{"compound": "orthorhombic gadolinium scandium oxide", "system": "ε_[001] = -2%, uniaxial", "observed": "unstrained GdScO3 (Pnma): highest zone-centre phonon = 669 cm⁻¹ (single crystal, polarized Raman scattering at room temperature)", "method": "rigid-ion Morse (force field)", "remark": "without LO-TO splitting", "ω_max(Γ) [cm^-1]": 741}
{"compound": "NdCd2Mg", "space_group": "Fm-3m", "method": "MACE-MPA-0 (machine-learned potential)", "ΔE_mix vs. Fm-3m Mg3Nd and Fm-3m Cd3Nd [meV per atom]": -89.65}